Calculations on tetragonal MgB$_{2}$Se$_{4}$ (space group I4/m, tetragonal) with PET-OMat-S+D3(BJ) (machine-learned potential) yield an E$_{f}$ of -0.35 eV/atom.
Calculations on orthorhombic AlFeF$_{5}$ (space group Immm, orthorhombic) with PBEsol yield a lowest zone-center optical phonon frequency (negative if imaginary) of 39.40 cm^-1.
With HSE06, we obtain for rhombohedral CuNi$_{2}$PdSc$_{4}$ (space group R$\bar{3}$m, rhombohedral) (+1% biaxial strain parallel to (10$\bar{1}$0), zero out-of-plane strain) a mean density of states in a window of roughly ±0.2 eV centred on E$_{F}$ of 0.483 states/eV per atom, a strain energy per atom of 2.561 meV/atom and a mean in-plane stress (negative in compression) of 2.346 GPa.
With PBEsol, we obtain for AgZn2AlSeS3 (space group Cm) an E$_{f}$ of -0.74 eV/atom.
Calculations on tetragonal InSrLa$_{2}$ (space group P4/mmm, tetragonal) with PBEsol+D3(BJ)+SOC yield a Fermi velocity averaged over the Fermi surface of 1.847 10⁵ m/s.
With r2SCAN, we obtain for tetragonal SnNi$_{8}$ (space group I4/mmm, tetragonal) (biaxially strained by -1.5% in the (001) plane) a magnetization M of 0.45 Bohr magnetons per atom.
Calculations on monoclinic Pt$_{2}$SnS$_{2}$Se$_{4}$ (space group C2/m, monoclinic) with r²SCAN+D3(BJ) yield a mean atomic volume of 22.1 Å³ per atom.
With rVV10, we obtain for orthorhombic YTeI (space group Pmmn, orthorhombic) (remark: without LO-TO splitting) a highest optical phonon frequency at Γ of 176 cm^-1.
Calculations on trigonal HgCd$_{2}$SeTe$_{2}$ (space group P3m1, trigonal) with r2SCAN yield a lowest zone-center optical phonon frequency (negative if imaginary) of 20.93 cm^-1, a lattice thermal conductivity at room temperature, averaged over x, y and z of 1.609 W/m-K, a lattice thermal conductivity perpendicular to the c axis at room temperature of 1.670 W/m-K, a lattice contribution to the c-axis thermal conductivity at room temperature of 1.488 W/m-K and a direction-averaged lattice contribution to the thermal conductivity at room temperature with every element isotopically pure of 1.617 W/m-K.
Calculations on monoclinic Ag$_{2}$Ba$_{2}$Se$_{3}$ (space group C2/m, monoclinic) with r2SCAN yield a conduction-band effective mass of 0.22 m_0.
With PET-OMat-S+D3(BJ) (machine-learned potential), we obtain for MgZnGeS4 (space group I-4) (remark: without LO-TO splitting) a highest optical phonon frequency at Γ of 383 cm^-1.
Calculations on rhombohedral Pt$_{2}$Ti$_{2}$GeSi (space group R3m, rhombohedral) (-1.5% uniaxial strain parallel to [0001]) with GW (G0W0 from r²SCAN) yield a computed bandgap energy of 1.27 eV.
With r2SCAN, we obtain for monoclinic Ba$_{4}$SbICl$_{4}$ (space group Cm, monoclinic) (+1% uniaxial strain parallel to [010]) a longest Ba–neighbour distance in the first coordination sphere of 3.785 Å.
With r²SCAN+D3(BJ), we obtain for HHgCl3 (space group P-1) (at 3 GPa) a mean atomic volume of 20.8 Å³ per atom.
With PBEsol+D3, we obtain for tetragonal lanthanum oxyiodide (space group P4/nmm, tetragonal) an E$_{f}$ of -3.24 eV/atom.
Calculations on In$_2$GaAlN$_2$P$_2$ (space group Amm2) with PBEsol yield a maximum phonon frequency at Γ (simulation cell) of 520.8 cm^-1 and an alloy formation enthalpy from the Amm2 parent compounds Ga$_{3}$AlN$_{2}$P$_{2}$ and In$_{3}$AlN$_{2}$P$_{2}$ of -3.333 meV/atom.
Calculations on orthorhombic Hf$_{2}$ZnCaO$_{6}$ (space group Imm2, orthorhombic) with PBEsol yield a conduction-band effective mass of 0.44 m_0.
Calculations on monoclinic sodium orthotantalate (space group C2/m, monoclinic) with r²SCAN+D3(BJ)-ATM yield a maximum phonon frequency at Γ (simulation cell) of 727.0 cm^-1.
With GW (G0W0 from PBE), we obtain for rhombohedral CdPb$_{4}$Te$_{5}$ (space group R$\bar{3}$m, rhombohedral) a computed min. direct gap of 0.977 eV.
With r2SCAN, we obtain for hexagonal Zn$_{2}$HgS$_{3}$ (space group P6$_{3}$mc, hexagonal) a mean atomic volume of 21.5 Å³ per atom.
Calculations on monoclinic ordered CdAs$_{0.75}$P$_{1.25}$ (space group P2, monoclinic) with PET-OMAD-S (machine-learned potential) yield an E$_{f}$ of -0.07 eV/atom.
Calculations on In2Al3As3P2 (space group Imm2) with PBEsol (remark: without LO-TO splitting) yield a highest optical phonon frequency at Γ of 409 cm^-1.
With r²SCAN+D3(BJ), we obtain for monoclinic SbN$_{2}$SeS (space group C2/m, monoclinic) a mean density of states in a window of roughly ±0.4 eV centred on E$_{F}$ of 0.324 states/eV per atom, a maximum phonon frequency at Γ (simulation cell) of 2408 cm^-1 and an alloy formation enthalpy from the C2/m parent compounds SbN$_{2}$Se$_{2}$ and SbN$_{2}$S$_{2}$ of 0.633 meV/atom.
With r2SCAN, we obtain for stannite copper zinc tin sulfide (+1.5% uniaxial strain parallel to [100]) a mean atomic volume of 19.9 Å³ per atom. As measured, unstrained Cu2ZnSnS4 (I-4) has a volume of 20.02 Å³/atom (293 K, diffraction).
With HSE06+BSE, we obtain for tetragonal ordered Si$_{0.25}$Ge$_{0.75}$O$_{2}$ (space group P$\bar{4}$, tetragonal) (biaxially strained by -1.2% in the (001) plane) an E$_{b}$ (lowest direct exciton) of 1.374 eV, an energy of the first bright exciton of 4.816 eV and a refractive index at λ = 589 nm from the Bethe–Salpeter equation of 1.671.
With r2SCAN, we obtain for Pb2Fe2OS2F2 (space group I4/mmm) (at 2 GPa) a largest single-site spin moment (m$_{max}$) of 3.405 μB.
With PET-MAD-S 1.6 (machine-learned potential), we obtain for orthorhombic AgCuAu$_{2}$Ba$_{4}$As$_{4}$ (space group Imm2, orthorhombic) a transverse acoustic velocity v$_{T}$ in polycrystalline form of 2.064 km/s and a Θ$_{D}$ (elastic) of 227.4 K.
With HSE06, we obtain for D022 Pd$_{3}$Nb (biaxially strained by -0.5% in the (110) plane) a mean density of states in a window of roughly ±0.2 eV centred on E$_{F}$ of 0.333 states/eV per atom, a Fermi velocity averaged over the Fermi surface of 5.971 10⁵ m/s, a strain energy per atom of 0.931 meV/atom and a mean in-plane stress (negative in compression) of -2.009 GPa.
With HSE06, we obtain for TiTa3 (space group Immm) (at 8 GPa) a computed bandgap energy of 0.00 eV.
With optPBE-vdW, we obtain for monoclinic InMoOCl$_{4}$ (space group C2, monoclinic) a largest single-site spin moment (m$_{max}$) of 0.774 μB.
With LDA, we obtain for Zr3SeTe5 (space group P3m1) (+1.6% biaxial strain in the (0001) plane, other dimensions held) a mean density of states in a window of roughly ±0.2 eV centred on E$_{F}$ of 0.276 states/eV per atom.
With r2SCAN, we obtain for orthorhombic NiNb$_{4}$ (space group Fmmm, orthorhombic) (under an applied pressure of 8 GPa) a mean atomic volume of 15.8 Å³ per atom.